At the r2SCAN+D4 level, HfO8Te2Zr (P21) shows a calculated band gap of 3.89 eV. According to DD-r2SCANH, Si2O(PO4)2 (R-3m) has an excess of the least direct gap over the band gap by DD-r2SCANH of 0.38 eV. According to VASP (mBJ), AlGaIn2As2Sb2 deformed to −1.2% strain has a radiative coefficient B of 0.297 10⁻¹⁰ cm³/s, a log10 of the direct electron Auger coefficient Cn of -29.13 cm⁶/s and a height of the lowest X or L valley of 0.125 eV. According to PBEsol, GaIrU (P-62m) has an energy to lift an f electron into the empty bands, in the Hubbard-I limit of 2.8 eV. At the r2SCAN+rVV10 level, a neutral Se-site vacancy (V_{Se}) in Mo3Se8W (P63/mmc) (Se-rich) shows a formation energy of 3.02 eV. According to HSE06, AlLi3P2 (Cmce) has a calculated least direct gap of 2.18 eV. Experiment gives AlLi3P2 (Cmce) a band gap of 2.75 eV (orthorhombic, approximate value). At the VASP (PBEsol with hybrid band edges) level, MoS2:Nb (N_Nb = 10^20.7 cm⁻³, T_growth = 700 °C, anion share = 0.6) shows a log10 of the holes per cm³ of 20.70, an acceptor level of 0.177 eV, a log10 of the solubility per cm³ of 20.24 and a supersaturation of 0.440 eV. According to r2SCAN+rVV10, tetragonal BaO2 (I4/mmm) has a formation energy of -2.17 eV per atom. Experiment gives it a formation enthalpy of -628 kJ/mol. According to r2SCAN, Ru2SiV (P4/mmm) has a volume of 12.9 Å³ per atom. According to HSE (33% exact exchange) defect energies in mass action, 350 °C-annealed GaSb with an AlSb content of 40% and zinc doping of 10^20.35 cm⁻³ (growth conditions: 695 °C, anion share 0.75, 10^−4 bar hydrogen) (remark: in holes, at the solubility limit) has a log10 of the doping limit per cm³ of 20.38. At the r2SCAN+rVV10 level, the (110) surface of La2P (Fm-3m) shows a surface energy of 1.05 J/m². At the r2SCAN+U level, orthorhombic perovskite BaCeO3 (Pnma) shows a net magnetic moment of 0.00 μB per atom. At the HSE06 level, TlOCl (P4/nmm) shows a calculated band gap of 0.00 eV. At the VASP (LAK) level, In2PSb on InSb at +0.1% strain, cation first (remark: positive if it keeps its carrier in the second material) shows a valence band offset of 0.0532 eV and a conduction band offset of -0.323 eV. At the r2SCAN level, the (110) surface of AcIrSi (I41md) shows a surface energy of 1.08 J/m². At the r2SCAN level, Nb3NiSi3 (C2/m) shows a formation energy of -0.69 eV per atom. According to RPBE, BaH2O2 (C2) (compare: structure) has a volume in RPBE of 19.31 Å³ per atom and a formation energy in RPBE of -1.693 eV per atom. In the lab, BaH2O2 (P21/c) shows a volume of 12.54 Å³/atom (295 K, diffraction) and a formation enthalpy of -946.5 kJ/mol. According to r2SCAN, SrYPd6 (P4/mmm) has a volume of 17.9 Å³ per atom. At the HSE06 level, LaN5Th3 (P3m1) shows a calculated band gap of 1.71 eV. At the HSE06 level, Bi2BrLaO4 (P4/mmm) shows a calculated band gap of 2.04 eV. At the r2SCAN+rVV10 level, Cl5KSn2 (I4/mcm) shows a net magnetic moment of 0.00 μB per atom. According to r2SCAN+rVV10, FNTi (P4/nmm) has a volume of 11.4 Å³ per atom. At the HSE06 level, Al2SeTe (P21/m) shows a calculated band gap of 1.90 eV. At the r2SCAN+rVV10 level, Br6MgNaSc (C2) shows a density of 3.62 g/cm³, an energy above competing phases of 22 meV/atom and a cohesive energy of 3.60 eV/atom. According to VASP (PBEsol with hybrid band edges), BAs:Be (N_Be = 10^18.75 cm⁻³, T_growth = 900 °C, anion share = 1) (remark: an upper limit) has a log10 of the compensating charge per cm³ of 12. According to HSE06, Ba2SSe2 (I41md) has a calculated band gap of 1.56 eV. At the RPBE level, the (001) surface of CoRh3Ir2P3 (Imm2) shows an adsorption energy of N by RPBE of 0.19 eV, an adsorption energy of O by RPBE of 0.47 eV and an adsorption energy of N less that of O by RPBE of -0.28 eV. According to r2SCAN, a BeCMg(001) slab (P4/nmm) has an ionization potential of 2.23 eV. At the r2SCAN+rVV10 level, the (001) surface of Ba2CuO2At (Pmmn) shows a surface energy of 0.23 J/m². According to r2SCAN, IrSbY (Pnma) has a volume of 21.2 Å³ per atom. At the r2SCAN level, Cu3NaSe4Ti (P-43m) shows a volume of 22.4 Å³ per atom. According to r2SCAN, gamma-Li3O4V has a formation energy of -2.55 eV per atom.